Computed values

crystal	symmetry	case	method	result	expt.
tetragonal La-Cu-Ga compound LaCu₂Ga₂	P4/nmm	at the lattice parameters of LaIr₂Ga₂	r2SCAN	bulk modulus B_0 80 GPa	-
tetragonal Cr₄BC	I422	-	PBEsol+DMFT	largest local d moment surviving at long times in the paramagnet 0.221 Bohr magnetons; largest instantaneous d-shell magnetic moment 1.902 Bohr magnetons; QP mass enhancement 1.254	-
FeSi	Pm-3m	+0.5% biaxial strain in the (111) plane	HSE06	calculated VBM–CBM gap 0.00 eV	unstrained FeSi (B20 (ε), P213): band gap = 0.05 eV
wolframite-type MoNiO₄	-	biaxially strained by -2% in the (001) plane	PBEsol	maximum atom-resolved spin moment 1.420 Bohr magnetons; energy relative to the unstrained structure 7.772 meV per atom; average in-plane stress (tensile positive) -5.878 GPa	unstrained MoNiO4 (C2/m): ordered moment = 1.62 μB (for Ni, 1.5 K, neutron powder diffraction)